We ran DFT (PBE) on Mg2TiGeO6 (space group R3, rhombohedral) and found that its static dielectric constant is 16.
When 2H-gallium(III) antimonide is calculated with revPBE, the volume is 31 Å³/atom.
We ran PET-MAD-S 1.6+D3(BJ) (machine-learned potential) on ZrSn3S4Se4 (space group P3m1, trigonal) and found that its shear modulus (Hill average) is 22.88 GPa, its Young's modulus (Hill average) is 57.30 GPa, its elastic constant C11 is 117.3 GPa, its elastic constant C12 is 36.22 GPa, its elastic constant C13 is 12.05 GPa and its elastic constant C33 is 42.58 GPa.
When RbCd4As3 (space group R-3m) (-1% biaxial strain in the (0001) plane) is calculated with DFT-LDA (remark: doubtful), the density of states within about 0.2 eV of the Fermi level is 0.037 states/eV per atom.
We ran DFT (PBE) on TiVC2 (titanium vanadium carbide) (space group P4/mmm, tetragonal) (remark: without LO-TO splitting) and found that its highest zone-center phonon is 673 cm-1.
When Cu3Au-type Pt3Zn is calculated with DFT (PBE), the formation energy is -0.3 eV/atom.
When CaMgAsI (space group Pmm2, orthorhombic) ((001) in-plane biaxial strain of +1%) is calculated with DFT (PBEsol), the lattice constant a is 4.544 Å, the lattice constant b is 4.761 Å, the lattice constant c is 6.652 Å, the density is 3.072 g/cm³, the mean distance to the nearest neighbour is 2.727 Å and the shortest distance from I to its first shell of neighbours is 3.064 Å.
When ordered Ge0.25Sn0.75O2 (space group C2/m, monoclinic) (fixed HfSn3O8 cell) is calculated with DFT (PBEsol), the calculated band gap is 0.2 eV.
When KScTi2O6 (potassium scandium titanium oxide) (space group Amm2, orthorhombic) is calculated with DFT (PBEsol), the calculated smallest direct gap is 3.057 eV.
We ran DFT (PBEsol) on LaLuAl2O6 (lanthanum lutetium aluminum oxide) (space group I-42m, tetragonal) and found that its volume is 10 Å³/atom.
When L10 NiFe (space group P4/mmm) is calculated with r2SCAN meta-GGA, the density of states within about 0.2 eV of the Fermi level is 0.616 states/eV per atom, the mean Fermi velocity is 4.926 10⁵ m/s, the spin polarisation near the Fermi level is -52.48 % and the largest spin moment on one atom is 2.910 μB. Experiment gives NiFe (alloy, Fm-3m) an ordered moment of 2.6 μB (for Fe, neutron diffuse scattering).
When CaPt2 (space group Fd-3m) (on the lattice of CaAl2) is calculated with TPSS, the density of states within about 0.2 eV of the Fermi level is 0.729 states/eV per atom.
We ran SevenNet-l3i5 (machine-learned potential) on Cs2AgYI6 (space group Fm-3m) and found that its longitudinal speed of sound in a polycrystal is 2.370 km/s, its transverse speed of sound in a polycrystal is 1.124 km/s and its elastic Debye temperature is 105.7 K.
When BaSbPO2 (space group P4/mmm, tetragonal) is calculated with DFT (PBEsol), the density of states within about 0.2 eV of the Fermi level is 0.467 states/eV per atom, the shear modulus (Hill average) is 53.85 GPa, the Young's modulus (Hill average) is 135.3 GPa, the elastic constant C11 is 194.9 GPa, the elastic constant C12 is 82.15 GPa and the elastic constant C13 is 25.20 GPa.
We ran vdW-DF-cx on L12 YPt3 and found that its elastic constant C44 is 107.5 GPa, its Poisson's ratio (Hill average) is 0.312, its longitudinal speed of sound in a polycrystal is 4.342 km/s, its transverse speed of sound in a polycrystal is 2.269 km/s and its elastic Debye temperature is 294.2 K.
When niobia (space group Pbam, orthorhombic) ((010) in-plane biaxial strain of -0.75%) is calculated with HSE06@PBE, the calculated smallest direct gap is 4.442 eV. In the lab, unstrained Nb2O5 (orthorhombic T-phase, Pbam) shows a band gap of 3.42 eV (powder, UV-vis spectroscopy).
When intermetallic TaRuCoAl (space group P4mm, tetragonal) is calculated with r2SCAN meta-GGA, the volume is 14 Å³/atom.
We ran DFT (PBEsol) on Ge5C (space group I-4m2) and found that its density is 5.530 g/cm³, its mean distance to the nearest neighbour is 2.264 Å, its lattice constant a is 3.739 Å, its lattice constant c is 16.12 Å and its mean distance from the C site to its 4 nearest neighbours is 2.141 Å.
We ran HSE06@PBE on TaNbO5 (tantalum niobium oxide) (space group P2/m, monoclinic) ((001) in-plane biaxial strain of +0.75%) and found that its calculated smallest direct gap is 4.492 eV.
We ran DFT (PBE) on NbSi6C7 (space group R3m) and found that its density of states within about 0.4 eV of the Fermi level is 0.173 states/eV per atom.
When ScCdInO4 (scandium cadmium indium oxide) (space group Imma, orthorhombic) (uniaxial [100] strain of -3%) is calculated with DFT (PBE), the electron effective mass is 0.27 m_e.
When Ti2Mo2SeTe7 (space group P3m1, trigonal) ((0001) in-plane biaxial strain of -2.4%) is calculated with DFT-LDA, the volume is 24 Å³/atom.
When HfZrVRe3 (space group P63mc) (+3% biaxial strain in the (0001) plane, other dimensions held) is calculated with DFT (PBE), the mean distance to the nearest neighbour is 2.789 Å, the shortest distance from Zr to its first shell of neighbours is 3.063 Å and the longest distance from Zr to its first shell of neighbours is 3.317 Å.
We ran r2SCAN meta-GGA on Hg2FI (space group I4mm, tetragonal) and found that its density is 7.412 g/cm³, its mean distance to the nearest neighbour is 2.373 Å, its lattice constant a is 4.747 Å, its lattice constant c is 10.88 Å and its mean distance from the F site to its first shell of neighbours is 2.104 Å.
When SrBi2SnO6 (strontium bismuth tin oxide) (space group R32, rhombohedral) is calculated with HSE06 hybrid DFT, the calculated band gap is 1.6 eV.
We ran PET-OMAD-S (machine-learned potential) on Pb6CdZnSe8 (lead cadmium zinc selenide) (space group P2/m, monoclinic) ((001) in-plane biaxial strain of -3%) and found that its energy relative to the unstrained cell is 9.428 meV/atom and its mean in-plane stress, positive in tension is -2.044 GPa.
When Mg4NAsCl2 (space group I-4m2) is calculated with DFT (PBEsol), the calculated smallest direct gap is 1.369 eV.
When VWSe2Te2 (space group P-6m2) (on the lattice of TaWSe2Te2) is calculated with DFT (PBE), the magnetic moment is 0.2 μB/atom.
We ran LDA+SOC on Li2ZrTeO6 (space group R3, rhombohedral) ((0001) in-plane biaxial strain of -1.6%) (remark: doubtful) and found that its hole mass (harmonic mean over directions) is 2.696 m_e.
We ran vdW-DF-cx on ordered W0.5Mo0.5O3 (space group Amm2, orthorhombic) (remark: doubtful: the gap is so narrow that the bands may be crossed or inverted) and found that its calculated band gap is 0.0 eV.
When GeBi2Sb2Te7 (space group P-3m1, trigonal) ((0001) in-plane biaxial strain of -1.2%) is calculated with rev-vdW-DF2, the hole mass (harmonic mean over directions) is 0.049 m_e, the energy relative to the unstrained cell is 2.250 meV/atom and the mean in-plane stress, positive in tension is -0.861 GPa.
When sphalerite zinc(II) selenide is calculated with GW (G0W0@PBEsol), the calculated smallest direct gap is 2.060 eV. In the lab, ZnSe (F-43m) shows a band gap of 2.7 eV (bulk).